Calculated properties

crystal & symmetry & case & method & remark & result & experiment \\
\hline
K$_2$PdS$_4$Sn & I4/mcm & - & DFT-HSE06 & - & calculated least direct gap 2.60 eV; calculated band gap with spin-orbit coupling 2.47 eV & - \\
ScSbSe3 & C2/c & - & G0W0 with spin-orbit coupling & - & calculated band gap 1.64 eV & - \\
Ag$_2$F$_{30}$Hg$_4$Ni$_3$ & P$\bar{3}$ & - & r2SCAN+rVV10 & - & density 5.97 g/cm³; energy above competing phases 9 meV/atom; cohesive energy 2.74 eV/atom & - \\
La4IrCu2Si3HCl & P3m1 & - & DFT-PBEsol & - & volume 20.4 Å³ per atom & - \\
Ir$_2$MgO$_6$ & P321 & - & DFT-r2SCAN & - & formation energy -1.26 eV per atom & - \\
Fe3Pt & Pm-3n & - & DFT-r2SCAN & - & density 11.42 g/cm³; energy above competing phases -2 meV/atom; cohesive energy 5.13 eV/atom; states at Fermi level 0.51 per eV per atom & - \\
Ag15Be8AuGe8O32 & I-4 & - & DFT-HSE06 & - & net magnetic moment 0.00 μB per atom & - \\
Ba2C3 & Pnnm & - & r2SCAN+rVV10 & - & density 5.08 g/cm³; cohesive energy 5.66 eV/atom & - \\
IrPr₃Te₄(010) slab & Cc, monoclinic & - & r2SCAN+rVV10 & - & surface energy 0.87 J/m² & - \\
C$_2$O$_2$Ti$_3$ & R$\bar{3}$m & - & r2SCAN+rVV10 & - & formation energy -1.91 eV per atom & - \\
Ir$_2$O$_{12}$Sc$_5$ & C2/m & (11$\bar{2}$) surface & DFT-r2SCAN & - & adsorption energy of NH3 by r2SCAN -1.87 eV & - \\
P$_4$Sc$_3$Zr & P6$_3$/mmc & (11$\bar{2}$16) surface & RPBE & - & adsorption energy of O by RPBE -0.82 eV & - \\
Ga$_2$Li$_5$SbSe$_8$ & P$\bar{4}$2m & (101) surface & r2SCAN+rVV10 & perhaps lowered by a distortion & surface energy 0.49 J/m² & - \\
Fe$_3$Mn$_2$O$_2$ & I4/mmm & - & DFT-r2SCAN & - & bulk modulus 126 GPa & - \\
NbP & P6$_3$/mmc & - & DFT-r2SCAN & - & volume 16.2 Å³ per atom & - \\
Ag$_8$BrCl$_{48}$Cs$_{16}$In$_7$ & I4/mmm & - & HSEsol & - & formation energy -1.48 eV per atom & - \\
BiLiS$_2$ & C2/c & - & r2SCAN+rVV10 & - & calculated band gap 1.47 eV & - \\
Rb2SnTe3 & C2/m & - & DFT-HSE06 & - & calculated band gap 1.28 eV & - \\
N$_3$Ni$_3$Pt$_6$Ti$_7$ & Pm$\bar{3}$m & - & DFT-PBEsol & - & shear modulus 107 GPa; Young's modulus 279 GPa & - \\
In$_4$O$_9$Sc$_2$ & P$\bar{3}$c1 & - & DFT-r2SCAN & - & net magnetic moment 0.00 μB per atom & - \\
N$_2$Ta$_3$Zn$_2$ & P6$_3$/mmc & - & DFT-r2SCAN & - & net magnetic moment 0.00 μB per atom & - \\
CuS$_8$TaW$_3$ & P6$_3$/mmc & - & DFT-r2SCAN & - & net magnetic moment 0.00 μB per atom & - \\
MoSi & P4/nmm & - & DFT-r2SCAN & - & volume 13.9 Å³ per atom & - \\
CaMg$_2$N$_2$ & P$\bar{3}$m1 & - & DFT-HSE06 & - & calculated band gap 3.30 eV & band gap 3.25 eV (powder, optical reflectance) \\
As$_2$InW$_{13}$ & P4/mmm & - & DFT-r2SCAN & - & net magnetic moment 0.00 μB per atom & - \\
LaCo2Ge2 & I4/mmm & - & DFT-PBEsol & - & net magnetic moment 0.00 μB per atom & - \\
CsLuTe$_2$ & P6$_3$/mmc & - & DFT-HSE06 & - & calculated band gap 1.98 eV & - \\
MgAgAs-type HoPdSb & - & elements: metals & DFT-r2SCAN & another defect is cheaper & energy of the cheapest swap of two unlike atoms 6.83 eV & - \\
FNdRuSi & P4/nmm & - & DFT-r2SCAN & - & shear modulus 66 GPa; Young's modulus 166 GPa & - \\
BiO$_6$RhW & P3 & - & DFT-r2SCAN & - & calculated least direct gap 1.64 eV & - \\
CrF$_6$Na & P$\bar{1}$ & (101) surface & r2SCAN+U+rVV10 & - & surface energy 0.20 J/m² & - \\
Ir$_2$S$_3$Si & Pc & - & r2SCAN+rVV10 & - & net magnetic moment 0.00 μB per atom & - \\